Computed values

According to PBE, In2SiGeO7 (Cm, #8) (+0.8% uniaxial strain along [001]) (remark: doubtful) has a hole eff. mass (directional harmonic avg.) of 2.447 m_0.
According to PBEsol, cubic CsPbBr3 (Pm-3m) (-0.8% uniaxial strain along [111]) has a hole eff. mass (directional harmonic avg.) of 0.132 m_0, an E(ε) − E(0) of 0.097 meV atom⁻¹ and a σ_uniaxial (tensile > 0) of -0.092 GPa. Measurements on unstrained CsPbBr3 (Pnma) find a hole mass of 0.26 m_e (angle-resolved photoelectron spectroscopy).
According to PBE+D3(BJ), Ga3AlN4 (Pm) (-2.25% biaxial strain in the (001) plane, other dimensions held) has a hole eff. mass (directional harmonic avg.) of 0.557 m_0.
At the r2SCAN level, AsAlO3 (R3m, #160) (at 3 GPa) shows a hole eff. mass (directional harmonic avg.) of 1.422 m_0.
According to r2SCAN, Al2S2Te (I4_1md, #109) (on the lattice of Ga2S2Te) has a hole eff. mass (directional harmonic avg.) of 1.767 m_0.
According to LDA, KGaSnO4 (potassium gallium tin oxide) (P6_3, #173) (remark: doubtful) has a hole eff. mass (directional harmonic avg.) of 2.799 m_0.
At the PBEsol level, KNaTaNbO6 (Pmmm, #47) (-0.8% biaxial strain in the (100) plane) (remark: doubtful) shows a hole eff. mass (directional harmonic avg.) of 1.508 m_0.
According to r2SCAN, TiSi3O8 (P-4m2, #115) (remark: doubtful) has a hole eff. mass (directional harmonic avg.) of 1.557 m_0.
At the r2SCAN level, Ge2STe (Cm, #8) (+2% biaxial strain in the (001) plane, other dimensions held) shows a hole eff. mass (directional harmonic avg.) of 0.323 m_0, an E(ε) − E(0) of 4.063 meV atom⁻¹ and an average in-plane stress (σ_xx + σ_yy)/2 (tensile > 0) of 1.392 GPa.
At the PBE level, La2TiO5 (Pnma) shows a hole eff. mass (directional harmonic avg.) of 2.300 m_0.
At the PBEsol level, In2Si2O7 (C2/m, #12) (-2.4% uniaxial strain along [100]) (remark: doubtful) shows a hole eff. mass (directional harmonic avg.) of 2.032 m_0.
At the GLLB-SC level, CdZnSe2 (P3m1) (+1.5% uniaxial strain along [0001]) shows a hole eff. mass (directional harmonic avg.) of 0.299 m_0.
At the rev-vdW-DF2 level, Bi2FeAlO6 (Pmm2) (-1% biaxial strain in the (001) plane) (remark: not the ground state; doubtful) shows a hole eff. mass (directional harmonic avg.) of 7.241 m_0.
According to PBEsol, Sr3Nb2O8 (strontium niobium oxide) (R-3m, #166) (remark: doubtful) has a hole eff. mass (directional harmonic avg.) of 2.298 m_0.
At the GFN1-xTB (tight binding) level, zincblende CuCl shows a hole eff. mass (directional harmonic avg.) of 2.398 m_0. As measured, it has a hole mass of 1.8 m_e (from exciton reduced and total masses, exciton spectroscopy).
At the rev-vdW-DF2 level, WSeTe (P6_3mc, #186) shows a hole eff. mass (directional harmonic avg.) of 1.033 m_0.
At the WC level, ZrTiO4 (P-4m2) (remark: doubtful) shows a hole eff. mass (directional harmonic avg.) of 1.196 m_0.
According to PBE, PbZrO3 (lead zirconium oxide) (I4/m, #87) has a hole eff. mass (directional harmonic avg.) of 1.163 m_0.
At the AM05 level, Si8CGe7 (C2) (+0.75% biaxial strain in the (001) plane) (remark: doubtful: the gap is so narrow that the bands may be inverted) shows a hole eff. mass (directional harmonic avg.) of 0.198 m_0.
According to r2SCAN, MgZnO2 (magnesium zinc oxide) (Cm, #8) has a hole eff. mass (directional harmonic avg.) of 1.111 m_0.
According to RPBE, SrCrO4 (strontium chromium oxide) (I4_1/amd, #141) (remark: doubtful) has a hole eff. mass (directional harmonic avg.) of 5.958 m_0.
According to PBEsol, BaPb2Sn3O9 (barium lead tin oxide) (P4/mmm, #123) (+2% biaxial strain in the (001) plane) (remark: doubtful: the gap is so narrow that the bands may be inverted) has a hole eff. mass (directional harmonic avg.) of 1.275 m_0.
At the PBE level, Al2CS (P3m1, #156) (-2.4% biaxial strain in the (11-20) plane) (remark: doubtful) shows a hole eff. mass (directional harmonic avg.) of 0.539 m_0.
At the r2SCAN level, YZnGaO4 (yttrium zinc gallium oxide) (R3m, #160) shows a hole eff. mass (directional harmonic avg.) of 1.716 m_0.